Simulation summary

hybrid DFT (HSE06) run on SrSi6N8 (space group Imm2, no. 44) finished: magnetization M = 0.00 μB per atom
phonons at Γ and the response to a field (r²SCAN) run on calcium-ferrite-type CaCo2O4 finished: relative permittivity εr (static, AMSET input) = 11.4, effective polar optical phonon energy ħω_po = 62 meV
DFT (r2SCAN) run on FeCoB(110) (space group Fmmm, no. 69) finished: surface energy = 2.64 J m⁻²
r²SCAN+U run on MnTi2F9 (space group Cc, no. 9) finished: calculated smallest direct band-gap energy Eg,dir = 0.57 eV
hybrid DFT (HSE06) run on sodium perrhenate (space group I41/a, no. 88) finished: calculated smallest direct band-gap energy Eg,dir = 5.14 eV
hybrid DFT (HSE06) run on wolframite-type scandium niobate (space group P2/c, no. 13) finished: calculated band gap Eg = 5.13 eV [measured: band gap = 4.8 eV (monoclinic wolframite-type, powder, UV-vis diffuse reflectance)]
DFT (r2SCAN) run on MgMnTe2 (space group P-4m2, no. 115) (remark: without scattering by spins) finished: lattice thermal conductivity κa at 300 K from r2SCAN BTE calculations = 12.20 W m-1 K-1, phonon thermal conductivity along b at 300 K from r²SCAN Boltzmann transport calculations = 12.20 W m-1 K-1, c-axis κ_lat at 300 K from first-principles Boltzmann transport (r²SCAN) = 13.13 W m-1 K-1, mean κ_lat at 300 K with no phonon–isotope scattering (r2SCAN phonon BTE) = 12.91 W m-1 K-1, maximum directional lattice thermal conductivity at 300 K from the Boltzmann transport equation with r2SCAN = 13.13 W m-1 K-1
r²SCAN's bands fitted to HSE06's (with spin-orbit coupling) run on Sc3GaO6 (space group R-3, no. 148) finished: E_CBM − E_VBM of the bands used (HSE06+SOC) = 6.26 eV